CuCdO2 (C2, No. 5) / r2SCAN / theoretical density 7.12 g/cm3 / atomisation energy per atom 3.58 eV/atom
Ba4PI4F (I222, No. 23) / r²SCAN+rVV10 / V/N 40.5 Å³/atom
NiReO4 (Cmmm) / PBE / theoretical density 8.16 g/cm3 / E_hull (compound itself excluded from the hull) 118 meV per atom / atomisation energy per atom 5.46 eV/atom / DOS(E_F) 0.09 per eV per atom
Co7O10 (C2/m) / r²SCAN+rVV10 / magnetic moment 0.41 μB/atom
SbCl3 (Pnma, No. 62) / r²SCAN+rVV10 / magnetic moment 0.00 μB/atom
Li3UO4 (I4/mmm, No. 139) / r2SCAN / V/N 10.4 Å³/atom
FeVMoO7 (P-1, No. 2) / r²SCAN+U / theoretical density 2.21 g/cm3 / E_hull (compound itself excluded from the hull) 67 meV per atom
Y2MnFeO6 (P2_1/c, No. 14), element: Mn / PBEsol+U+V / mean Hubbard parameter U from linear-response calculations 7.12 eV / average intersite interaction V with the ligands from linear-response theory 1.09 eV / d-orbital contribution to the valence band maximum from PBEsol+U+V 22 %
TaS2 (R-3m, No. 166) / r²SCAN+D3 / largest local moment 0.30 μ_B / saturation magnetisation μ_0M_s 0.14 T / magnitude of the spin polarisation of the Fermi-level density of states 49 % / FM stabilisation energy against the most favourable competing order 2 meV per magnetic atom
RbFeBrCl2 (Ibam, No. 72) / r2SCAN / maximum altermagnetic splitting ΔE_max 0.16 eV / average altermagnetic spin splitting 0.043 eV / stabilization energy of the best altermagnetic state over the best non-altermagnetic state 26.4 meV per magnetic atom
CaMnBr4 (Fdd2) / r²SCAN+U+rVV10 / V/N 29.1 Å³/atom
LiH2PO4 (P1, No. 1) / r²SCAN+D4 / calculated direct band gap 6.91 eV
Ti3SbH2 (P42/mmc) / r2SCAN / V/N 12.4 Å³/atom
Pd2SiS4 (P4/nmm, No. 129) / r²SCAN+rVV10 / magnetic moment 0.00 μB/atom
NaFe2OCl5 (P1, No. 1) / r²SCAN+U / magnetic moment 0.00 μB/atom
Rb3KNa2P2 (P-3m1, No. 164) / HSE06 / calculated energy band gap 0.93 eV
SrCuF5 (C2/c, No. 15), bands: r2scan, kelvin: 600 / r²SCAN+DMFT on the frontier bands at 600 K, paramagnetic / paramagnetic gap from DMFT on the frontier bands 5.6 eV / persistent local magnetic moment along one axis in the paramagnetic state (frontier-band DMFT) 2 μ_B
KV4C3O2 (R-3m, No. 166) / r2SCAN / theoretical density 5.14 g/cm3 / E_hull (compound itself excluded from the hull) 133 meV per atom / atomisation energy per atom 5.99 eV/atom / DOS(E_F) 0.17 per eV per atom
Rb2TlInSe4 (I-42m) / HSE06 / calculated energy band gap 2.24 eV
Na2TlGaS4 (I-4, No. 82) / r2SCAN / V/N 25.3 Å³/atom
SrBiFe2O6 (R-3, No. 148) / r2SCAN / V/N 11.6 Å³/atom
Ca2Co4GaSi3 (P4mm, No. 99) / r2SCAN / modulus of elasticity in shear 74 GPa / modulus of elasticity in tension 182 GPa
Sr2CoFeO6 (I4/mmm, No. 139) / r2SCAN / largest local moment 2.84 μ_B / saturation magnetisation μ_0M_s 0.67 T / magnitude of the spin polarisation of the Fermi-level density of states 49 % / FM stabilisation energy against the most favourable competing order 21 meV per magnetic atom [measured: SrFe0.5Co0.5O3 (alloy, Pm-3m): saturation moment per atom 0.6 μB]
Rb2Eu(CO3)2 (R-3m, No. 166) / r2SCAN / theoretical density 4.24 g/cm3 / E_hull (compound itself excluded from the hull) 4 meV per atom / atomisation energy per atom 5.38 eV/atom
Li8Sr2Ga9 (R3m, No. 160) / r2SCAN / V/N 18.3 Å³/atom
CsFeSnS4 (Cm, No. 8), transition: Néel / r²SCAN+rVV10 fit to orders / Weiss temperature θ from a fit to spin-configuration energies -1468 K / width of the magnon spectrum from mapping the energies of magnetic orders onto a spin model 122 meV / spin-wave speed c from a spin model fitted to the energies of magnetic orderings 66.1 km/s
MnFe2TcO6 (Pc, No. 7) / r²SCAN+U / largest local moment 4.02 μ_B / saturation magnetisation μ_0M_s 0.00 T
ThHfO4 (P-4m2) / HSE06 / V/N 12.6 Å³/atom
KGdF4 (P4/mmm, No. 123) / r2SCAN / V/N 15.7 Å³/atom
AuTaS3 (Cmcm) / r2SCAN / modulus of elasticity in shear 49 GPa / modulus of elasticity in tension 127 GPa
Li5PO (C2/m, No. 12) / the RPA on the volume (on PBEsol's orbitals) / volume in the random-phase approximation 11.64 Å³/atom
CuBe3S4 (I-42m, No. 121) / r²SCAN+rVV10 / V/N 15.1 Å³/atom